Within vdW-DF-cx, hafnium incorporated on the scandium sublattice (Hf_Sc) (8-fold site) in Sc5Si3 (No. 193) (substitution level 1/30) is found to have a density of electronic states g(E) within roughly 0.4 eV on either side of the Fermi level of 0.713 states/eV per atom. Phosphorus incorporated on the oxygen sublattice (P_O) (site 1 of 2) in LuH2O2Cl (No. 62) (substitution level 1/16) was studied in DD-RSH-CAM (remark: doubtful), where its calculated widest gap in the density of states around EF equals 2.992 eV. Within HSE06+D3(BJ), a sheet of Ta2S (P4/nmm) (2 layers) is found to have a density of electronic states g(E) within roughly 0.2 eV on either side of the Fermi level of 0.470 states/eV per atom. Within DFT (r2SCAN), La3ScO6 (No. 148) is found to have an a of 10.01 angstrom and a c-axis length of 11.43 angstrom. Within DFT (r2SCAN), Pb substituting for Al (site 4 of 4) in MnAl5 (P21/m) (1 in 30) is found to have a density of electronic states g(E) within roughly 0.4 eV on either side of the Fermi level of 0.452 states/eV per atom. Cobalt incorporated on the nickel sublattice (Co_Ni) in IrNi2Sb6 (No. 162) (substitution level 1/6) was studied in hybrid DFT (HSE06), where its density of electronic states g(E) within roughly 0.4 eV on either side of the Fermi level equals 0.292 states/eV per atom. Within MS-PBEl, the (100) surface of Ca2In3 (Fdd2) (8.1 Å film) is found to have a work function of 3.26 eV. Within DFT-PBEsol, a neutral gold-on-titanium antisite defect (Au_Ti) (next to 4 Au and 8 Ti) in Ti4AuAg (No. 123) (supercell size: 24 atoms) is found to have a density of electronic states g(E) within roughly 0.4 eV on either side of the Fermi level of 0.856 states/eV per atom. Bi substituting for Mn in MnSe (P4/nmm) (1 in 16) was studied in r2SCAN+rVV10, where its density of electronic states g(E) within roughly 0.4 eV on either side of the Fermi level equals 0.091 states/eV per atom, its DOS spin polarization near EF equals -82.07 %, its total spin moment per cell equals 4 μ_B and its largest single-site spin moment (m_max) equals 4.126 μ_B. Tungsten incorporated on the platinum sublattice (W_Pt) in A15 Ti3Pt (substitution level 1/8) was studied in DFT (r2SCAN), where its density of electronic states g(E) within roughly 0.4 eV on either side of the Fermi level equals 1.209 states/eV per atom. Fe3Ni3Pd2 (Cmmm) was studied in DFT-PBEsol, where its volume equals 11.9 Å³ per atom. Tantalum incorporated on the molybdenum sublattice (Ta_Mo) in W3MoCrN5 (No. 156) (substitution level 1/4) was studied in SG4 (remark: doubtful: it includes the strain energy of another functional's geometry), where its substitutional energy equals -1.53 eV. A (100)-oriented surface of Co5Pt4 (No. 139) (7.8 Å thick film) was studied in DFT-PBEsol, where its net spin moment equals 1.21 μ_B/atom. Within hybrid DFT (HSE06), SrTaIr (No. 129) (remark: doubtful: it includes the strain energy of another functional's geometry) is found to have an enthalpy of formation of -0.44 eV/atom. A free-standing 2D crystal of In3GaTeSe3 (No. 6) (thickness of 2 layers) was studied in r2SCAN+D3(BJ) (remark: doubtful), where its EA equals 3.90 eV. Within DFT (r2SCAN), RuPt (P-6m2) is found to have a density of electronic states g(E) within roughly 0.2 eV on either side of the Fermi level of 1.327 states/eV per atom and a mean magnitude of the group velocity on the Fermi surface of 3.700 10⁵ m/s. Within r2SCAN+SOC, a neutral zinc vacancy defect (Vac_Zn) in HfIr2Zn (No. 225) (32-site supercell, all Δμ = 0 relative to the elemental phases) is found to have an E_f of 2.47 eV. NbNiSi2 (No. 129) was studied in SOGGA, where its density of electronic states g(E) within roughly 0.4 eV on either side of the Fermi level equals 0.579 states/eV per atom, its DOS spin polarization near EF equals -3.21 % and its largest single-site spin moment (m_max) equals 0.149 μ_B. Within DFT-PBEsol, a (100)-oriented surface of Co3PtPd2 (No. 12) (16.4 Å thick film) is found to have a net spin moment of 1.09 μ_B/atom. Within DFT-PBEsol, the (100) surface of Mn2CrCGe (I4/mcm) (10.4 Å film) is found to have a calculated energy band gap of 0.00 eV. Within DFT (LDA), a (010)-oriented surface of Li3NbO4 (No. 31) (11.2 Å thick film) is found to have an EA of 1.44 eV. Within PET-OMat-S (machine-learned potential), Fe4Pt4Pd2Mn5Ni (No. 10) (remark: not the ground state) is found to have a transverse elastic wave velocity in the polycrystal of 2.497 km/s and a Debye temperature from elastic constants of 346.6 K. Experimentally, GaSe (P-6m2) has a band gap of 1.94 eV (band-edge photoluminescence peak). Within DD-PBE0, ε-GaSe is found to have a calculated widest gap in the density of states around EF of 1.739 eV and a calculated HOMO-LUMO energy gap ΔEHL of 1.739 eV. A neutral Zn vacancy (site 2 of 2) in NbPt12Zn3 (P4/mmm) (32-atom cell, from the pure elements) was studied in DFT-PBEsol, where its E_f equals 2.33 eV.